First-principles data

crystal & symmetry & case & method & remark & result & experiment \\
\hline
orthorhombic SnTi$_3$(001) slab & - & 7.0 Å thin film & DFT-PBE & - & DOS within ~0.2 eV of E$_F$ 1.817 states/eV per atom & - \\
CoMnNiPd & Pmm2, #25 & - & revPBE & - & magnetic moment per atom 1.6 μB/atom & - \\
SrCdZnAs2 & P3m1 & neutral Zn-on-As antisite (next to 3 Cd and 1 Zn), 45-atom cell & DFT-PBEsol & - & theoretical E$_{LUMO}$ − E$_{HOMO}$ 0.000 eV & - \\
rock-salt SY(001) slab & Fm$\bar{3}$m, #225 & 5.5 Å thin film & DFT-r2SCAN & - & γ$_{surf}$ 0.6 J m⁻² & - \\
MoTaS2Se2 & P3m1 & neutral S-on-Ta antisite, 24-atom cell & PBE+D3(BJ) & - & DOS within ~0.4 eV of E$_F$ 0.155 states/eV per atom & - \\
A-type Y2O3 & P-3m1 & (0001) surface, 17.4 Å film & optB88-vdW & - & EA 2.1 eV & Y2O3 (Ia-3): electron affinity 1.84 eV \\
FeMnSSe & Pmm2, #25 & 2D sheet, 1-layer slab & DFT-r2SCAN & doubtful & DOS within ~0.2 eV of E$_F$ 0.692 states/eV per atom; spin polarization P close to the Fermi level 28.52 %; maximum site-projected spin moment 2.719 μB & - \\
AlCo3 & Pm-3m & - & PET-OMat-S (machine-learned potential) & - & Θ$_D$ (elastic) 360.5 K & - \\
AlGaSb$_2$ & P$\bar{4}$m2, #115 & - & DFT-PBEsol & - & atomic volume 29 Å³/atom & - \\
AgCuS(100) slab & Cmcm, #63 & 7.8 Å thin film & DFT-PBEsol & - & theoretical band-gap energy 1.4 eV & bulk AgCuS (room-temperature orthorhombic (beta), Cmc21): band gap 1.25 eV (powder, 300 K, diffuse reflectance) \\
Ge$_2$Si$_2$TaTi(110) slab & F222, #22 & 8.4 Å thin film & DFT-r2SCAN & - & DOS within ~0.2 eV of E$_F$ 0.551 states/eV per atom & - \\
AuLa & Pm$\bar{3}$m, #221 & - & DFT-PBEsol & - & DOS within ~0.2 eV of E$_F$ 0.912 states/eV per atom; Fermi-surface average of v$_F$ 5.798 10⁵ m/s & - \\
Br$_3$Fe & R$\bar{3}$, #148 & 2D sheet, number of layers: 2 & rev-vdW-DF2 & - & EA 6.5 eV & - \\
HfNbTi$_{2}$O$_{8}$ & Cmm2 & neutral Ti vacancy (site 2 of 2), calculated in a cell of 24 atoms & DFT-HSE06 & - & total spin moment per cell 2 μB; maximum site-projected spin moment 0.495 μB & - \\
LaY(11$\bar{2}$0) slab & P$\bar{6}$m2, #187 & 5.4 Å thin film & DFT-PBEsol & - & average nearest-neighbour interatomic distance 3.414 angstrom; geometric slab thickness excluding atomic radii 3.661 angstrom; shortest interatomic distance 3.403 angstrom & - \\
InAl2AsSb2 & Cm & - & PET-OMat-S+D3(BJ) (machine-learned potential) & - & lowest optical phonon frequency at Γ (imaginary shown as negative) 49.19 cm⁻¹ & - \\